Within rev-vdW-DF2, NbSnTe4 (C2/m) is found to have a volume of 29.8 Å³/atom.

Within MACE-MPA-0 (machine-learned potential), Mn6SSeTe4 (P3m1, trigonal) is found to have a volume of 30.2 Å³/atom.

Within DFT-PBEsol, AlIrCoTi (P4222, tetragonal) is found to have a volume of 13.2 Å³/atom.

Within DFT-r2SCAN, AuPd3Lu (P1, triclinic) (ordering with P1 symmetry, 39% of pairs unlike) is found to have a volume of 17.0 Å³/atom.

Within DFT-PBEsol, CrW3B4 (Imm2, orthorhombic) is found to have a volume of 9.8 Å³/atom.

Within PET-OMat-S (machine-learned potential), SnPbLi2S2Se2 (P2, monoclinic) (+0.75% (001) biaxial strain) is found to have a volume of 24.6 Å³/atom.

Within PET-OMat-S (machine-learned potential), Sn5RhU (P4/mmm, tetragonal) is found to have a volume of 23.8 Å³/atom.

Within DFT-r2SCAN, Zr2GeC MAX phase (P63/mmc, hexagonal) (+0.75% (0001) biaxial strain) is found to have a volume of 16.7 Å³/atom.

HfMnSb2 (P-3m1, trigonal) was studied in DFT-HSE06, where its volume equals 24.1 Å³/atom.

MnCoY2O6 (R-3, rhombohedral) was studied in DFT-PBEsol, where its volume equals 10.3 Å³/atom.

BaAuP (P-6m2) (+0.5% uniaxial strain along [0001]) was studied in SevenNet-0 (machine-learned potential), where its volume equals 26.6 Å³/atom.

Within DFT-r2SCAN, La3TaS7 (Cmcm) (+3% biaxial strain in the (001) plane) is found to have a volume of 25.4 Å³/atom.

In2Co (Fddd, orthorhombic) was studied in DFT-PBEsol, where its volume equals 17.7 Å³/atom. Experiment gives it a volume of 18.46 Å³/atom (diffraction).

Within DFT-PBEsol, Mn2O3 (R-3, rhombohedral) (-1% (0001) biaxial strain) is found to have a volume of 9.5 Å³/atom. When unstrained Mn2O3 (R-3) is measured, the volume is 9.87 Å³/atom (diffraction).

Within DFT-r2SCAN, Au3FeTi4 (P4/mmm, tetragonal) is found to have a volume of 15.8 Å³/atom.

Cr2MnGeS6 (R3, rhombohedral) (ordering with R3 symmetry, 38% of pairs unlike) was studied in PET-OMat-S (machine-learned potential), where its volume equals 17.3 Å³/atom.

PbZrBa2O6 (P4/mmm, tetragonal) was studied in MACE-MPA-0 (machine-learned potential), where its volume equals 15.9 Å³/atom.

SnIn2AgAu2 (R3m, rhombohedral) (-2.4% (0001) biaxial strain) was studied in DFT-PBEsol, where its volume equals 22.1 Å³/atom.

Within DFT-PBEsol, pseudocubic Si3P4 (P-43m) is found to have a volume of 18.2 Å³/atom.

Within GAM, InCo2Nb2 (P4/mbm, tetragonal) (uniaxial strain ∥ [100]: -1.5%) is found to have a volume of 15.4 Å³/atom.

InSb2Se4 (Cm, monoclinic) (R3m-type ordering) was studied in rev-vdW-DF2, where its volume equals 26.6 Å³/atom.

Within r²SCAN+rVV10, MoV2Ti (Immm, orthorhombic) is found to have a volume of 14.6 Å³/atom.

Within EAM (force field), FePt6Pd (P4/mmm) is found to have a volume of 14.4 Å³/atom.

Within PET-OMat-S+D3(BJ) (machine-learned potential), La2CCl2 (P-3m1, trigonal) is found to have a volume of 25.5 Å³/atom.